Compound  Symmetry  System  measured  Functional  Remark  Result
CuHg₂ScTe₄  #8  -  -  MACE-MPA-0 (machine-learned potential)  without LO-TO splitting  top zone-centre optical mode 213 cm⁻¹
B1 InAs  -  -  -  DFT-PBEsol  doubtful  room-temperature resistivity 23.2 uOhm cm
orthorhombic LaYO3  Pnma  -1.2% biaxial strain in the (001) plane  -  DFT-r2SCAN  -  lowest Γ-point phonon frequency excluding acoustic modes (imaginary reported as negative) 55.32 cm⁻¹; one-third of the trace of the high-frequency dielectric tensor 4.261; n_avg (long-wavelength limit, mean over directions) 2.064
Ti₃NbCu₂  #123  -  -  DFT-PBEsol  -  volume 14.9 Å³/atom
Al₂B₃N₅  #44  biaxial ε∥ = +1%, (001) plane  -  DFT-r2SCAN  -  volume 7.7 Å³/atom
kesterite Ag₂ZnSiS₄  -  -0.8% uniaxial strain parallel to [110]  -  HISS  -  volume 20.8 Å³/atom
Mg₂CuGaS₄  #121  -  -  BEEF-vdW  -  direction-averaged hole mass mh (harmonic mean) 1.235 m₀
B-Ta2O5  C2/c  -  Ta2O5 (phase not stated): band gap 4.2 eV (300 K)  PBE0-1/3  -  calculated bandgap energy 6.20 eV
Mg₂CuAlSe₄  #121  -  -  DFT-r2SCAN  -  direction-averaged hole mass mh (harmonic mean) 0.966 m₀
Hg₃MgS₂Se₂  #35  -  -  DFT-r2SCAN  -  me* 0.06 m₀
half-Heusler MgPtSb  F-43m  -  -  RPA@r2SCAN  -  E_form -0.73 eV/atom
Ti3RePt2  P4/mmm  -  -  DFT-HSE06  -  DOS within ~0.2 eV of EF 0.616 states/eV per atom; polycrystalline shear modulus in the Voigt-Reuss-Hill approximation 75.65 GPa; Hill Young's modulus EH 204.1 GPa; elastic stiffness constant C11 306.0 GPa; elastic stiffness constant C12 225.3 GPa; elastic stiffness constant C13 147.2 GPa
SrMgSi  #131  -  -  DFT-r2SCAN  -  volume 30.0 Å³/atom
Ba4MgSe5  R-3m  -  -  DFT-PBEsol  -  me* 0.41 m₀
W₅Ag  #65  biaxial ε∥ = -1%, (001) plane  -  EAM (force field)  -  volume 16.2 Å³/atom
Zn2SeTe  R3m  +3% biaxial strain in the (0001) plane  -  DFT-r2SCAN  -  lattice parameter a 4.295 angstrom; unit-cell edge length c 20.06 angstrom; ρ 5.245 g/cm³; ⟨dNN⟩ 2.530 angstrom; shortest center-to-vertex distance in the Te coordination polyhedron 2.637 angstrom; longest Te–neighbour distance in the first coordination sphere 2.643 angstrom
Ga₄AlP₂Sb₃  #8  -  -  DFT-PBEsol  -  volume 24.9 Å³/atom
zincblende MgSe  -  biaxial ε∥ = -1.2%, (111) plane  -  PBEsol+D3(BJ)  -  volume 25.0 Å³/atom
3R-WSe₂  -  -  WSe2 (layered bulk crystal, P63/mmc): band gap 1.32 eV (scanning tunnelling spectroscopy)  GFN1-xTB (tight binding)  doubtful: it relaxed to a cell whose proportions differ from the given one's by over 8%  calculated bandgap energy 1.32 eV
SbAsS₃  #31  -  -  PET-OMAD-S+D3(BJ) (machine-learned potential)  -  E_form -0.32 eV/atom
Zn₂CdGe₃As₆  #5  -  -  vdW-DF-cx  doubtful: it includes the strain energy of another functional's geometry  E_form -0.04 eV/atom
Ta7Mo  Cmmm  -2.4% biaxial strain in the (010) plane  -  DFT-r2SCAN  -  longest Mo–neighbour distance in the first coordination sphere 2.773 angstrom; strain perpendicular to the (010) plane 2.788 %
Li7TaO6  R3  -1.2% biaxial strain in the (0001) plane  -  DFT-PBEsol  -  lowest Γ-point phonon frequency excluding acoustic modes (imaginary reported as negative) 189.5 cm⁻¹; one-third of the trace of the high-frequency dielectric tensor 3.488; n_avg (long-wavelength limit, mean over directions) 1.868; birefringence (ne − no) 0.057
SnPb₃SSe₃  #25  -  -  DFT-PBEsol  -  polycrystalline shear modulus in the Voigt-Reuss-Hill approximation 26.07 GPa; Hill Young's modulus EH 66.73 GPa; maximum zone-centre vibrational frequency of the computational cell 187.2 cm⁻¹; Poisson's ratio (Voigt–Reuss–Hill average) 0.280; polycrystalline longitudinal sound velocity 3.339 km s⁻¹; transverse wave speed cT in a polycrystalline solid 1.845 km s⁻¹
Ti₃RuAg₄  #123  -  -  PBEsol+SOC  -  DOS within ~0.2 eV of EF 0.827 states/eV per atom; maximum local spin moment 0.588 μ_B; max. abs. orbital moment on a single atom 0.007 μ_B
BaTiIrGa  #216  -  -  SevenNet-l3i5 (machine-learned potential)  doubtful: the cell is unstable against strain in DFT  polycrystalline longitudinal sound velocity 3.373 km s⁻¹; transverse wave speed cT in a polycrystalline solid 0.759 km s⁻¹; Debye temperature ΘD from the average sound velocity 96.75 K
Mg₆TiO₈  #225  -  -  DFT-PBEsol  -  static dielectric constant ε0 12.8
V₂MoO₈  #35  -  -  DFT-r2SCAN  without LO-TO splitting  top zone-centre optical mode 1007 cm⁻¹
Mg3TiRh4  P4/mmm  -  -  DFT-PBEsol  -  room-temperature resistivity 6.6 uOhm cm
InGa2AlP3Sb  Cm  -  -  DFT-PBEsol  -  bulk modulus 70 GPa
ordered Cs₀.₆Li₀.₄I  #44  -  -  DFT-r2SCAN  without LO-TO splitting  top zone-centre optical mode 315 cm⁻¹
Ga2Al3N3P2  R3m  -  -  WC  doubtful: it includes the strain energy of another functional's geometry  E_form -0.71 eV/atom